{"formula": "GaAlO3", "sg": "Cm", "case": "-1% biaxial strain in the (010) plane", "xc": "DFT (PBE)", "average volume per atom [Å³/atom]": 10.2}
{"formula": "trigonal Mg2SSe", "sg": "P3m1, trigonal", "xc": "DFT (LDA)", "average volume per atom [Å³/atom]": 23.6}
{"formula": "1T-HfS2", "case": "under biaxial strain of -1% in the (0001) plane", "xc": "MACE-MPA-0+D3(BJ) (machine-learned potential)", "E_strain [meV/atom]": 2.513, "mean in-plane stress σ_∥ (positive = tensile) [GPa]": -1.902}
{"formula": "rhombohedral Cd3Mg2S4Se", "sg": "R3m, rhombohedral", "xc": "DFT (PBE)", "harmonic average of the effective mass of holes over crystal directions [mₑ]": 0.457}
{"formula": "trigonal GaInN2", "sg": "P3m1, trigonal", "case": "+2.4% axial strain in the [0001] direction", "xc": "DFT (PBEsol)", "average volume per atom [Å³/atom]": 13.6}
{"formula": "tetragonal Na2NbO6Ta", "sg": "P4/mmm, tetragonal", "case": "under biaxial strain of -1% in the (001) plane", "xc": "PET-OMat-S (machine-learned potential)", "E_strain [meV/atom]": 3.761, "mean in-plane stress σ_∥ (positive = tensile) [GPa]": -4.852}
{"formula": "monoclinic GeNbSi3W", "sg": "Cm, monoclinic", "case": "under 8 GPa", "xc": "DFT (r2SCAN)", "density of states within about 0.2 eV of the Fermi energy [states/eV per atom]": 0.234}
{"formula": "trigonal Li13Sn5", "sg": "P-3m1, trigonal", "xc": "DFT (PBEsol)", "average volume per atom [Å³/atom]": 17.5, "experimental value": "volume = 18.20 Å³/atom (diffraction)"}
{"formula": "hexagonal AlAsBN", "sg": "P-6m2, hexagonal", "xc": "PET-MAD-S 1.6+D3(BJ) (machine-learned potential)", "softest optical mode frequency at q = 0 (negative if unstable) [1/cm]": 36.20}
{"formula": "tetragonal Co2Si2Zr", "sg": "I4/mmm, tetragonal", "case": "-2.25% axial strain in the [110] direction", "xc": "DFT (PBEsol)", "density of states within about 0.2 eV of the Fermi energy [states/eV per atom]": 0.477, "E_strain [meV/atom]": 7.143, "uniaxial tensile stress (negative in compression) [GPa]": -8.069}
{"formula": "monoclinic Co2In5Zr4", "sg": "P2/m, monoclinic", "case": "(001)-plane biaxial strain: +3%, cell clamped out of plane", "xc": "PET-OMAD-S (machine-learned potential)", "E_strain [meV/atom]": 19.72, "mean in-plane stress σ_∥ (positive = tensile) [GPa]": 5.135}
{"formula": "orthorhombic Mo3Se8W", "sg": "Pmm2, orthorhombic", "case": "under biaxial strain of +0.75% in the (010) plane", "xc": "CHGNet 0.3.0+D3(BJ) (machine-learned potential)", "E_strain [meV/atom]": 1.230, "mean in-plane stress σ_∥ (positive = tensile) [GPa]": 1.298}
{"formula": "rock-salt HNi", "xc": "DFT (r2SCAN)", "bulk modulus [GPa]": 220, "experimental value": "bulk modulus = 191 GPa (gamma2, fcc metal lattice with octahedral H (rocksalt), powder, 300 K, x-ray diffraction equation of state)"}
{"formula": "tetragonal S5TaV", "sg": "I4mm, tetragonal", "xc": "DFT (PBE)", "crystal density [g/cm3]": 2.918, "mean nearest-neighbour (NN) spacing [Å]": 2.236, "cell length a [Å]": 6.320, "c-axis lattice parameter [Å]": 11.18, "mean S-site bond distance (CN = 2) [Å]": 2.290}
{"formula": "LiMnPO4", "sg": "I-4", "xc": "PBE+U", "maximum local spin moment [Bohr magnetons]": 4.519, "experimental value": "LiMnPO4 (Pnma): ordered moment = 4.29 μB (for Mn)"}
{"formula": "tetragonal Au2CsNa", "sg": "P4/mmm, tetragonal", "xc": "DFT (PBE)", "softest optical mode frequency at q = 0 (negative if unstable) [1/cm]": 38.81}
{"formula": "hexagonal AuBeSb", "sg": "P6_3mc, hexagonal", "xc": "PET-MAD-S 1.6 (machine-learned potential)", "G_H [GPa]": 15.24, "E_Hill [GPa]": 42.64, "C11 [GPa]": 109.2, "C12 [GPa]": 93.13, "C13 [GPa]": 44.00, "C33 [GPa]": 82.51}
{"formula": "tetragonal EuSn3", "sg": "P4/mmm, tetragonal", "xc": "DFT (r2SCAN)", "average volume per atom [Å³/atom]": 26.7}
{"formula": "MnFeOS", "sg": "R3m", "xc": "WC", "density of states within about 0.2 eV of the Fermi energy [states/eV per atom]": 0.865, "Fermi velocity averaged over the Fermi surface [10⁵ m/s]": 2.664, "spin polarisation in the vicinity of the Fermi level [%]": -35.66, "maximum local spin moment [Bohr magnetons]": 3.588}
{"formula": "orthorhombic I", "sg": "Fmmm, orthorhombic", "case": "under 2 GPa", "xc": "PBE+D3(BJ)", "density of states within about 0.4 eV of the Fermi energy [states/eV per atom]": 0.512, "frequency of the highest optical mode at Γ in the computed cell [1/cm]": 172.4}
{"formula": "YCl3", "sg": "C2/m", "xc": "PBE+D3(BJ)", "average volume per atom [Å³/atom]": 29.9, "experimental value": "volume = 31.05 Å³/atom (diffraction)"}
{"formula": "orthorhombic InN6Sc5", "sg": "Cmmm, orthorhombic", "case": "under biaxial strain of +2% in the (100) plane", "xc": "DFT (r2SCAN)", "remark": "doubtful", "harmonic average of the effective mass of holes over crystal directions [mₑ]": 0.370, "E_strain [meV/atom]": 11.06}
{"formula": "Cu2CoSnTe4", "sg": "C2", "xc": "TPSS", "net spin moment [μB per atom]": 0.00}
{"formula": "CoSe", "sg": "P63/mmc", "case": "at 3 GPa", "xc": "PET-OMat-S (machine-learned potential)", "average volume per atom [Å³/atom]": 14.3, "experimental value": "CoSe (P63/mmc) at ambient pressure: volume = 15.12 Å³/atom (diffraction)"}